First-principles data

Calculations on TaMo7 in P4/mmm with MACE-MPA-0 (machine-learned potential) yield a formation energy of -0.06 eV/atom.

With MACE-MPA-0 (machine-learned potential), we obtain for Fe$_3$MoSi$_2$ in P4/mmm, tetragonal a formation energy of -0.34 eV/atom.

With HSE06, we obtain for SnZnZr$_6$ in P$\bar{6}$m2, hexagonal (remark: doubtful: it includes the strain energy of another functional's geometry) a formation energy of -0.24 eV/atom.

Calculations on GeSiTa in Fdd2, orthorhombic with PBEsol yield a formation energy of -0.38 eV/atom.

With PBEsol, we obtain for Au$_3$CaMg$_2$ in P4/mmm, tetragonal a formation energy of -0.64 eV/atom.

With OFR2, we obtain for C$_2$GaSnV$_4$ in P$\bar{6}$m2, hexagonal a formation energy of -0.49 eV/atom.

Calculations on CdMg$_2$Se$_4$Zn in P$\bar{4}$2m, tetragonal with PBEsol yield a formation energy of -0.90 eV/atom.

With LDA, we obtain for La4AsTe3 in Cmmm a formation energy of -1.63 eV/atom.

Calculations on ordered Cd$_{0.8}$Hg$_{0.2}$Te in R3m, rhombohedral with MS-B86bl (remark: doubtful: it includes the strain energy of another functional's geometry) yield a formation energy of -0.40 eV/atom.

With MACE-MPA-0 (machine-learned potential), we obtain for AlGaK$_2$O$_4$ in I$\bar{4}$, tetragonal a formation energy of -2.34 eV/atom.

Calculations on Cu$_3$MgNi$_2$ in P6/mmm, hexagonal with WC (remark: doubtful: it includes the strain energy of another functional's geometry) yield a formation energy of 0.00 eV/atom.

With PBEsol, we obtain for stolzite (O$_4$PbW) (I41/a before relaxation) a formation energy of -1.95 eV/atom. As measured, it has a formation enthalpy of -1121 kJ/mol (298 K, Kubaschewski's thermochemical tables).

Calculations on Mg$_2$O$_8$V$_3$ in P6$_3$mc, hexagonal with r²SCAN (remark: doubtful: the cells may differ in a second way, such as a distortion that only some of them made, so their differences needn't come from the stated change) yield a formation energy of -2.73 eV/atom.

With PBEsol, we obtain for Cr$_4$NbZr in F$\bar{4}$3m, cubic a formation energy of -0.04 eV/atom.

Calculations on Ba2CuZn in R3m with rev-vdW-DF2 yield a formation energy of -0.18 eV/atom.

With MACE-MPA-0 (machine-learned potential), we obtain for Al$_2$ScSi in I$\bar{4}$m2, tetragonal a formation energy of -0.38 eV/atom.

Calculations on MgZnCuInS4 in I-4 with PBEsol yield a formation energy of -0.80 eV/atom.

With HSE06, we obtain for Al$_5$Mo$_3$ in Fmm2, orthorhombic a formation energy of -0.17 eV/atom.

Calculations on AlB$_4$N$_5$ in I$\bar{4}$m2, tetragonal with r²SCAN yield a formation energy of -1.22 eV/atom.

Calculations on ordered Si$_{0.5}$Ge$_{1.5}$C$_3$ in Cm, monoclinic with vdW-DF3-opt2 (remark: doubtful: it includes the strain energy of another functional's geometry) yield a formation energy of 0.84 eV/atom.

With BEEF-vdW, we obtain for Mo$_2$S$_5$SeTa in P3m1, trigonal a formation energy of -0.91 eV/atom.

With LDA, we obtain for CdCu$_2$SeSnTe$_3$ in Cm, monoclinic (remark: doubtful: it includes the strain energy of another functional's geometry) a formation energy of -0.18 eV/atom.

Calculations on MgCd3S2Se2 in R-3m with PBEsol yield a formation energy of -0.73 eV/atom.

With PBEsol, we obtain for Ba2TlInBr5Cl in P1 a formation energy of -1.73 eV/atom.